According to MACE-MPA-0 (machine-learned potential), Ba₂TiTaO₆ [P4/mmm] (remark: without LO-TO splitting) has a top zone-centre optical mode of 556 cm-1.
When KI (Fm-3m) is measured, the highest zone-centre phonon is 101 cm⁻¹ (film, far-infrared transmission). At the PBEsol level, potassium iodide [Fm-3m] (remark: without LO-TO splitting) shows a top zone-centre optical mode of 99 cm-1.
At the SevenNet-l3i5 (machine-learned potential) level, Sb₃N₅ [Cmcm] (remark: without LO-TO splitting) shows a top zone-centre optical mode of 824 cm-1.
At the SevenNet-l3i5 (machine-learned potential) level, AlIn2GaAs4 [P-42m] (+1.6% uniaxial strain along [001], other dimensions held) (remark: without LO-TO splitting) shows a top zone-centre optical mode of 302 cm-1.
According to MACE-MPA-0 (machine-learned potential), CuAgGeO₃ [Pmm2] (remark: without LO-TO splitting) has a top zone-centre optical mode of 703 cm-1.
Experiment gives unstrained Sb2SeTe2 (rhombohedral tetradymite-type, R-3m) a highest zone-centre phonon of 168 cm⁻¹ (300 K, polarised micro-Raman). At the rev-vdW-DF2 level, tetradymite-type Sb₂SeTe₂ (+1.6% biaxial strain in the (0001) plane) (remark: without LO-TO splitting) shows a top zone-centre optical mode of 168 cm-1.
According to r²SCAN, LaB₂ [I4/mmm] (remark: without LO-TO splitting) has a top zone-centre optical mode of 1120 cm-1.
At the SevenNet-0 (machine-learned potential) level, NbCo₂Pt [P4/mmm] (remark: without LO-TO splitting) shows a top zone-centre optical mode of 210 cm-1.
According to PBEsol+D3(BJ)-ATM, Ga3P2As [P3m1] (remark: without LO-TO splitting) has a top zone-centre optical mode of 376 cm-1.
At the LDA level, ordered In₂S₂.₅Se₀.₅ [C2] (+1% uniaxial strain along [100], other dimensions held) (remark: without LO-TO splitting) shows a top zone-centre optical mode of 330 cm-1.
According to PBE, Ca₂TlTaO₆ [P4/mmm] (remark: without LO-TO splitting) has a top zone-centre optical mode of 787 cm-1.
According to PBE+D3(BJ), ordered InSe₀.₅S₀.₅ [P-6m2] (remark: without LO-TO splitting) has a top zone-centre optical mode of 273 cm-1.
According to PET-OMat-S (machine-learned potential), MnFeNi₆ [P4/mmm] (remark: without LO-TO splitting) has a top zone-centre optical mode of 283 cm-1.
At the CHGNet 0.3.0+D3(BJ) (machine-learned potential) level, K2NiF4-type barium orthostannate (-2.4% biaxial strain in the (001) plane) (remark: without LO-TO splitting) shows a top zone-centre optical mode of 634 cm-1.
At the PET-OMAD-S+D3(BJ) (machine-learned potential) level, an atomically thin sheet of zirconium disulfide (remark: without LO-TO splitting) shows a top zone-centre optical mode of 343 cm-1.
According to PBE, Hg₂Mg₂S₃Se [P3m1] (remark: without LO-TO splitting) has a top zone-centre optical mode of 345 cm-1.
At the MACE-MPA-0 (machine-learned potential) level, KLiTa₂S₆ [Cmmm] (remark: without LO-TO splitting) shows a top zone-centre optical mode of 413 cm-1.
At the PBEsol level, ordered NaCl₀.₈Br₀.₂ [R-3m] (-2.25% biaxial strain in the (0001) plane) (remark: without LO-TO splitting) shows a top zone-centre optical mode of 255 cm-1.
According to PBE+D3(BJ), AlBiO₃ [R-3] (-1.2% biaxial strain in the (0001) plane) (remark: without LO-TO splitting) has a top zone-centre optical mode of 719 cm-1.
At the revPBE level, Ta₃AlC [Pm-3m] (remark: without LO-TO splitting) shows a top zone-centre optical mode of 691 cm-1.
According to GFN1-xTB (tight binding), InAlPAs [P3m1] (+1.5% uniaxial strain along [11-20]) (remark: without LO-TO splitting) has a top zone-centre optical mode of 397 cm-1.
At the MACE-MPA-0 (machine-learned potential) level, PbZnSSe [Pmm2] (remark: without LO-TO splitting) shows a top zone-centre optical mode of 222 cm-1.
According to GFN1-xTB (tight binding), HfSi4C5 [I-4] (remark: without LO-TO splitting) has a top zone-centre optical mode of 723 cm-1.
When GaSb (F-43m) is measured, the highest zone-centre phonon is 226 cm⁻¹ (by Raman scattering, on a bulk sample). According to SevenNet-0 (machine-learned potential), 2H-gallium antimonide (remark: without LO-TO splitting) has a top zone-centre optical mode of 183 cm-1.